Calculated properties

| Compound | Symmetry | System | Theory | Volume [Å³/atom] | experiment |
|---|---|---|---|---|---|
| As28KSc35Te14 | P-3 | - | DFT (r2SCAN) | 25 | - |
| Mg4Se3Te | R3m | - | r²SCAN+rVV10 | 28 | - |
| Mg4Al6O12S | I-43m | - | DFT (r2SCAN) | 14 | - |
| As2V | C2/m | - | DFT (r2SCAN) | 16 | - |
| SrSi | I41/acd | - | DFT (r2SCAN) | 28 | SrSi (Cmcm): volume 27.64 Å³/atom (diffraction) |
| Ag8Cd3GdInS4Sn3Te12 | Pm | - | r²SCAN+rVV10 | 31 | - |
| Mg2Te3Zn | Pnnm | - | r²SCAN+rVV10 | 32 | - |
| CaK2O6Os | Fm-3m | - | DFT (r2SCAN) | 14 | - |
| Al11K3O18 | C2 | - | r²SCAN+rVV10 | 12 | - |
| BiO3Sm | Ibca | no spin | DFT (r2SCAN) | 17 | - |
| Ni6SbSn | Pmmn | - | DFT (r2SCAN) | 13 | - |
| O2Sn | Pbcn | - | DFT (r2SCAN) | 12 | O2Sn (P42/mnm): volume 11.92 Å³/atom (diffraction) |
| Cs2FO4SrTa | Cmcm | - | DFT (r2SCAN) | 21 | - |
| B4Bi3Br5 | R3 | - | r²SCAN+rVV10 | 27 | - |
| Al2Ga2MgSe6Te2Zn | P3m1 | - | r²SCAN+rVV10 | 25 | - |
| CdMgSe2Te2Zn2 | P21212 | - | DFT (r2SCAN) | 28 | - |
| Na3VO4 | Pmn21 | - | DFT (r2SCAN) | 15 | - |
| Cu26Na3 | P4/mmm | - | DFT (r2SCAN) | 14 | - |
| Cu4V5 | Fmmm | - | DFT (r2SCAN) | 12 | - |
| AsNbO5 | Pnma | - | DFT (r2SCAN) | 16 | - |
| Al2CuLiS4 | P-4m2 | - | hybrid DFT (HSE06) | 19 | - |
| WMo2C3 | P63/mmc | - | DFT (r2SCAN) | 11 | - |
| Ca2TaSbO7 | Imma | - | DFT (r2SCAN) | 13 | - |
| MoPt15S16 | I-4 | - | DFT (r2SCAN) | 17 | - |